DFT results

According to DFT (r2SCAN), a neutral magnesium-site vacancy in Mg2In2Te5 [C2] has a change of the net moment by a vacancy of 0.00 μB.

According to RPBE, the (001) surface of Pt2Si [I4/mmm] has a work function of 4.92 eV. In the lab, Pt2Si (I4/mmm) shows a work function of 5.6 eV.

At the DFT (r2SCAN) level, the (001) surface of MoPt3Si4 [Pnma] shows a surface energy of 1.76 J/m².

According to DFT (PBEsol), body-centered cubic Ta (compare: structure) has a volume in PBEsol of 17.68 Å³ per atom and a formation energy in PBEsol of 0.000 eV per atom. Experimentally, it has a volume of 18.01 Å³/atom (diffraction).

At the r2SCAN+rVV10 level, BaCu4Al8 [I4/mmm] shows an elongation of the equilibrium shape of 1.06, a flatness of the equilibrium shape of 1, a share of the equilibrium shape on its main form of face of 32 %, a mean surface energy of the equilibrium shape of 1.17 J/m², a formation energy of a 5 nm particle of -0.064 eV per atom and a sphericity of the equilibrium shape of 0.96.

According to r2SCAN+rVV10, with faces that a learned potential relaxed and DFT didn't, stannite Cu2CdSnSe4 (face: (0 0 1)) has a formation energy of a 5 nm particle, from slabs that a learned potential relaxed and DFT didn't of -0.328 eV per atom.

At the r2SCAN+rVV10 level, ordered Mg0.25Cd0.25Zn0.5Se [I-4] (remark: no self-trapped carrier was found) shows a hole self-trapping energy of 0.00 eV.

According to r2SCAN+rVV10, La2Ni2Zn [Immm] has a volume of 20.0 Å³ per atom.

According to DFT (r2SCAN), hydrogen in an interstitial position in Mg6AgTl [P-6m2] (remark: in a cell of 8 atoms) has a binding energy of one added H atom of -0.14 eV and a volume that one added H atom takes up of -0.5 Å³.

According to DFT (r2SCAN), Ir3Si2 [P-3m1] has a shear modulus of 115 GPa and a Young's modulus of 301 GPa.

At the DFT (r2SCAN) level, ScFe2SiC [Cmcm] shows a shear modulus of 77 GPa and a Young's modulus of 198 GPa.

At the DFT (r2SCAN) level, Zr2TiN [C2221] shows a density of 6.04 g/cm³, an energy above competing phases of 57 meV/atom, a cohesive energy of 6.23 eV/atom and a states at Fermi level of 0.44 per eV per atom.

At the the study of a defect (r2SCAN, against HSE06's band edges) level, cadmium in an interstitial position in FeGeSi30 [P1] shows a defect's formation energy in mid-gap, under the growth that favours it of 2.50 eV and an interstitial's formation energy in mid-gap, from its element of 2.50 eV.

According to r2SCAN, against HSE06's band edges, interstitial Ag in γ-Y2Si2O7 [P21/c] has a defect's donor level, below the conduction-band bottom of 1.75 eV, a defect's acceptor level, above the valence-band top of 4.98 eV and a defect's deepest level, from the nearer band edge of 1.75 eV.

According to r2SCAN+U, spiroffite-type Co2Te3O8 has a bulk modulus of 53 GPa. Experiment gives Co2Te3O8 (C2/c) a bulk modulus of 40 GPa (powder, synchrotron X-ray diffraction in neon).

According to hybrid DFT (HSE06), La5C2Cl9 [P-1] has a theoretical least direct gap of 2.43 eV.

According to DFT (r2SCAN), the (100) face of Zr4PTe5 [C2/m] has a surface energy of 0.24 J/m².

According to DFT (r2SCAN), the (001) face of Ti8C4N3 [C2/m] (remark: on the Ti4CN2 side of (001), next to Ti) has a barrier to splitting adsorbed H2 in r2SCAN of 0.27 eV, a barrier to splitting gaseous H2 in r2SCAN of 0.097 eV, an energy of H2's fragments side by side in r2SCAN of -0.93 eV and a transition-state energy for splitting H2 in r2SCAN of 0.10 eV.

At the HSEsol level, SrCa7Sn4Se16 [C2/m] shows a theoretical band gap of 1.17 eV.

At the DFT (r2SCAN) level, the (24-1) face of Sc6Zr2N [C2/c] shows a surface energy of 1.40 J/m².

According to DFT (r2SCAN), La3Ni2Sn3 [Cmcm] has a density of 7.34 g/cm³, an energy above competing phases of 19 meV/atom, a cohesive energy of 4.56 eV/atom and a states at Fermi level of 0.42 per eV per atom.

According to DFT (r2SCAN), MnFeB2 [Pmc21] has a volume of 8.3 Å³ per atom.

At the DFT (r2SCAN) level, the (101) face of Ba4Sb2O [I4mm] shows a surface energy of 0.52 J/m².

According to DFT (r2SCAN), Ni25Si9C [P3] (NM calculation) has a volume of 10.5 Å³ per atom.